Computed values

Ni3P in I-4 by HSE06 -> a-axis length 8.975 angstrom, lattice constant c 4.292 angstrom; vs measured: a = 8.95, c = 4.385 Å (diffraction)